| Compound | Space group | System | experimental value | Theory | Calculated smallest direct gap [eV] |
|---|---|---|---|---|---|
| Al$_2$InGa$_2$N$_5$ | R3m, #160 | - | - | DFT (PBEsol) | 1.910 |
| GeSi$_2$N$_4$ | Pm, #6 | shear strain of +1.5% between the [010] and [100] directions | - | DFT (PBE) | 3.632 |
| ScInO$_3$ | P6$_3$/mmc, #194 | - | - | PW91 | 2.205 |
| orthorhombic ZnGeN2 | Pna21 | - | band gap 3.3 eV (approximate value) | vdW-DF-cx | 1.737 |
| 2H-WS2 | P63/mmc | -2.25% uniaxial strain along [11-20] | WS2 (P63/mmc): smallest direct gap 1.97 eV (roughly, as the A exciton's energy, at an unstated temperature, by spectroscopic ellipsometry, on exfoliated multilayer flakes) | LDA (VWN) | 1.870 |
| SnTiBa$_2$O$_6$ | P4/mmm, #123 | - | - | SCAN | 3.200 |
| ordered W$_{0.5}$Mo$_{0.5}$S$_2$ | Pm, #6 | - | W0.5Mo0.5S2 (alloy, P63/mmc): smallest direct gap 1.86 eV (300 K, A exciton transition energy, exciton binding not added) | HSE06@PBE | 2.093 |
| NbTaLi$_2$O$_6$ | Amm2, #38 | -1.5% (100) biaxial strain | - | HSE06@PBE | 5.419 |